Simulation summary

the study of a defect (r2SCAN, against HSE06's band edges) gives copper at an interstitial site (Cuᵢ) in Bi₂O₂Te (I4/mmm) a defect formation energy at mid-gap under the most favorable growth conditions of 0.93 eV and a midgap interstitial formation energy E_form relative to the elemental phase of 0.93 eV. r2SCAN+U predicts that the (101̄7) face of α-Fe₂O₃ has a surface formation energy of 1.51 J m⁻². Experiment gives Fe2O3 (haematite, R-3c) a mean surface energy of 1.357 J/m² (surface free energy in vacuo). HSE06 predicts that Sr3Ga2O6 (R-3c) has a theoretical smallest direct gap of 5.00 eV. r2SCANh gives Pb16Ti7GeO32 (Cm) an average volume per atom of 17.8 A^3/atom. a hydrogen-like model (on r2SCAN+rVV10's band mass) predicts that hydrogen at an interstitial site (Hᵢ) in Bi₄As₂Se₃ (P3̄m1) (remark: a hydrogen-like estimate) has a deepest defect energy level (above the VBM or below the CBM, whichever is closer) of 0.00 eV and a donor ionisation energy (E_C − E_D) of 0.00 eV. r2SCAN+rVV10 predicts that Ag2CdSiTe4 (I-42m) (no spin) has a formation energy of -0.18 eV per atom. r2SCAN predicts that CaDy2Te4 (P2/m) has a formation energy of -1.74 eV per atom. r2SCAN+rVV10 gives ZnIn₂S₄ (P6₃mc) an IP of the freestanding monolayer of 5.34 eV, a vacuum-level shift from one side of a freestanding layer to the other of 2.68 eV, a theoretical bandgap difference ΔE_g (isolated layer minus bulk crystal) of -0.54 eV, an areal magnetization of an isolated monolayer of 0 μB per nm² and an exfoliation energy of 34.8 meV/Å^2. r2SCAN+rVV10 predicts that the (012) face of C₆O₃N₆ (P2₁) has a surface formation energy of 0.15 J m⁻². r2SCAN+rVV10 predicts that La3AlO (Pm-3m) has a slope of wavenumber versus pressure for the highest mode at the Brillouin zone centre of 9.70 cm⁻¹ per GPa, a Gruneisen parameter of the highest-frequency Gamma-point phonon of 1.95, a smallest zone-centre mode Grüneisen parameter γ_i (ω > 50 cm⁻¹) of 0.05, a B (hydrostatic compression) of 73 GPa and an ω_max(Γ) without LO-TO splitting of 361 1/cm. vdW-DF-cx predicts that Ba₂PtZn (P6₃/mmc) has a net magnetization of 0.00 μ_B/atom. G0W0 with the Bethe-Salpeter equation (from r2SCAN) predicts that Hf₃SnO₈ (P2) has a lowest direct exciton energy (G0W0+BSE) of 5.58 eV and a theoretical excitonic binding energy entering the optical bandgap of 0.61 eV. r2SCAN+rVV10 gives Au₂SiTeS₂ (Fmmm) a net magnetization of 0.00 μ_B/atom. r2SCAN+rVV10 gives In₂Bi (P6₃/mmc) a ρ of 8.58 g/cm^3, an energy relative to competing phases of 48 meV per atom, a cohesion energy of 2.59 eV per atom and a Fermi-level density of states of 0.42 per eV per atom. r2SCAN predicts that the (358̄1) face of W₆Mo (R3̄) has an E_vac − E_F of 4.26 eV. r2SCAN gives C15 HfCr₂ (non-spin-polarized) a rigidity modulus of 72.5 GPa and an E-modulus of 194 GPa. r2SCAN+rVV10 predicts that Ga₂S₃ (R3̄m) has a net magnetization of 0.00 μ_B/atom. r2SCAN predicts that the (303̄1) face of Co₃GaPb₂ (P6/mmm) has an E_vac − E_F of 4.11 eV. HSE06 gives Ca3ZnV12O32 (C2/m) a ρ of 3.47 g/cm^3 and an energy relative to competing phases of 28 meV per atom. r2SCAN predicts that Sc₂Pd (Fd3̄m) has a ρ of 5.41 g/cm^3, an energy relative to competing phases of -50 meV per atom, a cohesion energy of 4.71 eV per atom and a Fermi-level density of states of 0.73 per eV per atom. r2SCAN gives PtGe₆₄ (R3̄m) a bulk modulus B_0 of 70 GPa. HSE06 gives SbSiTe₃ (R3̄) a theoretical bandgap of 1.05 eV. Experimentally, it has a band gap of 0.6 eV (powder, optical absorption edge). r2SCAN+rVV10 predicts that the (100) face of HgGeSe (P2₁/m) has an E_vac − E_F of 4.32 eV. r2SCAN predicts that Co₈Rh₁₅VS₃₂ (R3̄m) (remark: the magnetic order is undecided) has a maximum magnetic moment on an individual atom of 2.13 μ_B, a magnetization of 0.02 T and an energy change from FM to the most stable non-FM ordering of -94 meV per magnetic atom.